DFT results

Q: What does GW (G0W0 from PBE) give for CaO?
A: The theoretical smallest direct gap is 6.391 eV.
In experiments on CaO (Fm-3m), the smallest direct gap is 6.88 eV (NaCl type, single crystal, 2 K, direct gap at X point).

Task: estimate the HSE06@PBE result for Zr3Si3N8 (P-6, No. 174) (-0.8% (0001) biaxial strain).
Answer: theoretical band gap 3.26 eV

Q: What does r²SCAN give for BiTi2LaO6 (R32, No. 155) (+0.8% (0001) biaxial strain)?
A: The density of states within about 0.2 eV of the Fermi level is 0.368 states/eV per atom.

Q: What does rev-vdW-DF2 give for ordered W0.5Mo0.5Te2 (P-3m1, No. 164) (+1% (0001) biaxial strain)?
A: The electron effective mass is 0.51 electron masses.

Q: What does PBE+U give for Co4InGaO7 (P63/mmc)?
A: The volume is 12.2 Å³ per atom.

Task: estimate the GFN1-xTB (tight binding) result for SnGe (P63mc) (+2.4% uniaxial strain along [0001]).
Answer: lowest optical phonon at the zone centre (negative if imaginary) 32.25 cm⁻¹

Task: estimate the HSE06@PBE result for Zn5CdO6 (P3m1, No. 156) (-1.5% biaxial strain parallel to (0001), zero out-of-plane strain).
Answer: theoretical smallest direct gap 1.723 eV

Task: estimate the MACE-MPA-0 (machine-learned potential) result for Pt2Ni2GeSi (P-6m2).
Answer: bulk modulus 191 GPa

Task: estimate the MACE-MPA-0 (machine-learned potential) result for SnZrSrPbO6 (P4/mmm, No. 123).
Answer: volume 14.4 Å³ per atom

Task: estimate the PBEsol result for Pt2ZrLi (Fm-3m, No. 225) (P = 2 GPa).
Answer: lattice constant a 6.317 Å, density 12.87 g/cm³, mean distance to the nearest neighbour 2.735 Å, shortest distance from Zr to its first shell of neighbours 2.735 Å, longest distance from Zr to its first shell of neighbours 2.735 Å and change in volume -1.243 %

Q: What does PBE give for ordered NbS1.5Se0.5 (Pm, No. 6) (remark: doubtful: it includes the strain energy of another functional's geometry)?
A: The formation energy is -1.00 eV per atom.

Q: What does rev-vdW-DF2 give for NbPBr (P-6m2, No. 187) (remark: doubtful)?
A: The density of states within about 0.2 eV of the Fermi level is 0.409 states/eV per atom.

Q: What does rVV10 give for Ge2InSbTe5 (P3m1, No. 156) (-3% uniaxial strain parallel to [1-100]) (remark: doubtful)?
A: The density of states within about 0.2 eV of the Fermi level is 0.325 states/eV per atom.

Task: estimate the PBE result for Fe2NiB (Pnma).
Answer: lattice constant a 5.338 Å, lattice constant b 6.580 Å and lattice constant c 4.414 Å

Q: What does GW (G0W0 from LDA) give for AlGaInN3 (P3m1, No. 156)?
A: The theoretical band gap is 1.81 eV.

Q: What does r²SCAN give for Ag?
A: The bulk modulus is 103 GPa.
When Ag (Fm-3m) is measured, the bulk modulus is 100.7 GPa (298 K, isothermal).

Q: What does optB88-vdW give for Sn2TaS3Se3 (P3m1, No. 156) (P = 0.5 GPa)?
A: The density of states within about 0.2 eV of the Fermi level is 0.284 states/eV per atom.

Q: What does PBEsol give for ordered Ga0.5Al0.5N (P3m1, No. 156) (P3m1-type order, 33% pairs of dissimilar atoms)?
A: The volume is 10.9 Å³ per atom.

Q: What does vdW-DF-cx give for ordered W0.5Mo0.5Se2 (Pmma, No. 51) (+2% (100) biaxial strain)?
A: The theoretical band gap is 0.72 eV.
Experiment gives W0.5Mo0.5Se2 (monolayer, P63/mmc) an optical gap of 1.57 eV (monolayer, 300 K, photoluminescence).

Task: estimate the r2SCAN+D3(BJ) result for Td-IrTaTe4 (+2% (001) biaxial strain).
Answer: lattice constant a 3.858 Å, lattice constant b 12.80 Å, lattice constant c 13.08 Å, density 9.082 g/cm³, mean distance to the nearest neighbour 2.692 Å and shortest distance from Te to its first shell of neighbours 2.640 Å
Experimentally, IrTaTe4 (orthorhombic, Pmn21) has a = 3.8 Å (X-ray diffraction, on the paper's own axes).

Task: estimate the PBE result for Zr4WC5 (R-3m, No. 166).
Answer: formation energy -0.73 eV per atom

Task: estimate the rev-vdW-DF2 result for Pb3C2Ge (P3m1).
Answer: density 8.664 g/cm³, mean distance to the nearest neighbour 2.399 Å, lattice constant a 3.710 Å, lattice constant c 23.10 Å and mean distance from the Pb site to its first shell of neighbours 2.301 Å

Task: estimate the PBE result for Ni3CoGeSi3 (Pm, No. 6).
Answer: formation energy -0.44 eV per atom

Q: What does PBE give for delta′-Ti2N (I41/amd) (at 5 GPa)?
A: The density of states within about 0.2 eV of the Fermi level is 0.424 states/eV per atom.